Calculated properties

According to DFT-r2SCAN, Al₅Zn₂ (space group C2/m) (-1.5% equibiaxial strain in (001)) has a volume per atom of 15.4 Å^3/atom.
According to DFT-PBE, LaAlO3 (space group P3m1) has a volume per atom of 13.8 Å^3/atom. In experiments on LaAlO3 (Pm-3m), the volume is 11.11 Å³/atom (diffraction).
According to DFT-PBEsol, Zr₂CaBaO₆ (space group P4/mmm) (constrained to the BaSrZr₂O₆ lattice) has a C33 of 319.5 GPa, a C44 of 48.29 GPa, a νH of 0.289, a polycrystalline P-wave velocity of 6.994 km s⁻¹, a S-wave velocity of the polycrystalline material of 3.813 km s⁻¹ and a Debye temperature (elastic) of 520.7 K.
According to PET-MAD-S 1.6 (machine-learned potential), SnGeBi₂Te₅ (space group Cm) (uniaxial strain ∥ [100]: +2.4%) has an E_strain of 2.758 meV per atom and a uniaxial stress (+ tensile, − compressive) of 1.084 GPa.
At the PET-OMat-S (machine-learned potential) level, SnGe₂Si₃N₈ (space group C2) (-0.8% equibiaxial strain in (001)) shows a volume per atom of 11.2 Å^3/atom.
At the SevenNet-0+D3(BJ) (machine-learned potential) level, Ba3HfZr2O9 (space group P4/mmm) shows a frequency of the lowest Γ-point optical mode (negative values denote imaginary frequencies) of 64.97 cm-1.
At the DFT-r2SCAN level, Mg₂SSe (space group P4/mmm) (uniaxial strain ∥ [110]: +1.5%) shows a hole effective mass (harmonic mean over directions) of 0.449 m_0, an E_strain of 1.449 meV per atom and a uniaxial stress (+ tensile, − compressive) of 1.637 GPa.
At the rSCAN level, Cr₂TiGe₆ (space group C222) shows a magnetization M of 0.38 μB/atom.
According to HSE06@PBE, AlGaN₂ (space group R3m) (+1% equibiaxial strain in (112̄0)) has a calculated Eg of 3.82 eV.
According to DFT-PBE, B2 RuTi (space group Pm3̄m) (uniaxial ε_[110] = +2.4%, ε⊥ = 0) has a near-Fermi-level density of states (DOS, window half-width ≈ 0.2 eV) of 0.259 states/eV per atom, a mean carrier speed at the Fermi energy of 6.840 10⁵ m/s, an E_strain of 7.929 meV per atom and a uniaxial stress (+ tensile, − compressive) of 7.837 GPa.
At the PBE+D3(BJ) level, PbOS (space group P4/nmm) (on the lattice of MoOS) shows an average nearest-neighbor distance of 2.383 angstrom and an average of the 4 shortest interatomic distances from the Pb site of 2.245 angstrom.
At the rigid-ion Morse (force field) level, h-MgO (space group P6₃/mmc) (uniaxial strain ∥ [0001]: +0.75%) shows an E_strain of 0.381 meV per atom and a uniaxial stress (+ tensile, − compressive) of 1.429 GPa.